Computed values

GeSiN₂O (Cc), +3% isotropic strain within the (010) plane by PET-OMAD-S (machine-learned potential) → atomic volume 13.5 Å³/atom
Na₂CoF₄ (P2₁/c) by r2SCAN → largest single-site spin moment (m_max) 2.730 μ_B
Hf2PtGa (Pmmm) by MACE-MPA-0 (machine-learned potential) → Hill-averaged shear modulus GH 46.92 GPa, VRH Young's modulus 126.6 GPa, highest Gamma-point phonon wavenumber of the calculated cell 207.1 1/cm, νH 0.349, longitudinal sound velocity vl (polycrystalline) 3.778 km/s, speed of sound (shear waves, polycrystal) 1.819 km/s
RhNiAl₂ (P4/mmm), biaxially strained by -3.6% in the (001) plane, cell otherwise fixed by PBEsol → density of states within about 0.2 eV of the Fermi energy 0.355 states/eV per atom, average electron speed at the Fermi level 5.428 10⁵ m/s, strain energy 46.45 meV/atom, mean in-plane normal stress in the tension-positive convention -17.96 GPa
BaSrHf₂O₆ (P4/mmm) by PBE → calculated density 7.772 g cm⁻³, mean nearest-neighbour (NN) spacing 2.247 Å, a-axis lattice constant 4.168 Å, unit cell dimension c 8.336 Å, ⟨dNN⟩ (Hf site, 6-fold coordination) 2.084 Å
Ca₂CeWS₆ (P4/mmm) by r2SCAN → spin polarisation in the vicinity of the Fermi level 83.14 %
MoS₂, 2D sheet, in-plane εxx = εyy = -1.2% by PBE → reciprocal of the direction-averaged inverse hole effective mass 0.590 m_e, strain energy 4.802 meV/atom, average in-plane stress (tensile positive) -2.075 N/m
TlI, 2D sheet, in-plane εxx = εyy = +0.5% by PBEsol → ionisation energy 5.19 eV
Ta₃Nb₃C₂N₄ (Pm), biaxially strained by -1.5% in the (010) plane, cell otherwise fixed by PET-OMat-S (machine-learned potential) → strain energy 11.79 meV/atom, mean in-plane normal stress in the tension-positive convention -10.84 GPa
TaNbO₅ (Pm), under uniaxial strain of +2% in the [100] direction by PBEsol → longest Ta bond length in the first coordination shell 2.138 Å, ⟨ε⊥⟩ -0.620 %
Pd2Ni2GeSi3 (Pm), -3.6% biaxial strain in the (010) plane, other dimensions held by PBE (remark: doubtful) → strain energy 38.98 meV/atom
Li₂TaPO₆ (R-3) by PBE → theoretical direct band gap 3.893 eV
NbAs (Fm-3m) by PBE → atomic volume 18.3 Å³/atom; vs measured: NbAs (I41md): volume = 17.39 Å³/atom (diffraction)
MnFeCoNi (P3m1) by MACE-MPA-0 (machine-learned potential) → Hill-averaged shear modulus GH 76.75 GPa, VRH Young's modulus 200.5 GPa, elastic tensor component C11 285.9 GPa, elastic tensor component C12 140.8 GPa, elastic tensor component C13 86.14 GPa, elastic tensor component C33 353.2 GPa; vs measured: MnFeCoNi (Fm-3m): shear modulus = 77 GPa (polycrystal)
GdHgAl (P63/mmc) by MACE-MPA-0 (machine-learned potential) → elastic tensor component C44 48.21 GPa, νH 0.224, longitudinal sound velocity vl (polycrystalline) 3.609 km/s, speed of sound (shear waves, polycrystal) 2.153 km/s, Debye temperature (elastic) 249.2 K
InGaSe₂, 2D sheet, in-plane εxx = εyy = +0.75% by PBE (remark: doubtful) → ionisation energy 5.91 eV
SnWS2Se2 (Cm) by rVV10 → calculated density 6.024 g cm⁻³, mean nearest-neighbour (NN) spacing 2.503 Å, a-axis lattice constant 13.28 Å, b 3.608 Å, unit cell dimension c 6.912 Å, conventional-cell β 119.2 deg
HfSi₄C₅ (I-4), at the lattice parameters of GeSi₄C₅ by HSE06@PBE → theoretical direct band gap 2.789 eV
Nb₂TiWS₈ (Cm) by LDA → density of states within about 0.4 eV of the Fermi energy 0.373 states/eV per atom
Sn₂SSe₃ (C2) by PET-OMat-S (machine-learned potential) (remark: doubtful: it relaxed to a cell whose proportions differ from the given one's by over 8%) → Hill-averaged shear modulus GH 5.99 GPa, VRH Young's modulus 14.74 GPa, νH 0.230, longitudinal sound velocity vl (polycrystalline) 2.022 km/s, speed of sound (shear waves, polycrystal) 1.197 km/s, Debye temperature (elastic) 122.4 K
Y3Si6N11 (P4bm), at 1.5 GPa by PBE → reciprocal of the direction-averaged inverse hole effective mass 1.574 m_e
Sr₂Co₂O₅ (P4/mmm), ferromagnetic by PBEsol → net spin moment 0.59 μ_B/atom
Cd₄NiSe₅ (R3m), under 2 GPa pressure by PBEsol → density of states within about 0.2 eV of the Fermi energy 0.260 states/eV per atom, spin polarisation in the vicinity of the Fermi level 0.29 %, largest single-site spin moment (m_max) 0.580 μ_B
CsCl-type CoFe by r2SCAN+rVV10 → net spin moment 2.40 μ_B/atom; vs measured: saturation moment per atom = 2.5 μB (0 K)